First-principles data

formula & space group & system & method & remark & result & experiment \\
\hline
TaNbO5 & Pmn2_1, #31 & ε_[001] = -3%, uniaxial & r²SCAN & - & lattice constant a 3.885 Å; lattice constant b 3.950 Å; lattice constant c 12.59 Å; density 6.082 g/cm³; mean distance to the nearest neighbour 1.868 Å; shortest distance from O to its first shell of neighbours 1.776 Å & - \\
wurtzite CuI & - & - & PBE & without LO-TO splitting & highest zone-center phonon 136 cm-1 & CuI (F-43m): highest zone-centre phonon 133 cm⁻¹ (single crystal, 80 K, Raman) \\
Ti2NbCo8Cu & Pmm2, #25 & -2% isotropic strain within the (001) plane & PBEsol & - & density of states within about 0.4 eV of the Fermi level 1.314 states/eV per atom; energy relative to the unstrained cell 11.41 meV/atom; mean in-plane stress, positive in tension -7.985 GPa & - \\
CsB2VO6 & Pmn21 & - & PBE+U & - & largest spin moment on one atom 0.000 μB & - \\
PtBi & Pm-3m, #221 & - & r²SCAN & - & density of states within about 0.2 eV of the Fermi level 0.382 states/eV per atom & - \\
Sn3SiGe4 & P3m1, #156 & - & PBE+SOC & - & volume 28.0 Å³/atom & - \\
Sc3BSn & Pm-3m & +2% uniaxial strain along [111], other dimensions held & PBEsol & - & mean distance to the nearest neighbour 2.503 Å; shortest distance from B to its first shell of neighbours 2.315 Å; longest distance from B to its first shell of neighbours 2.315 Å & - \\
HfIrSi2 & Pmn2_1, #31 & - & revPBE & - & calculated band gap 0.00 eV & - \\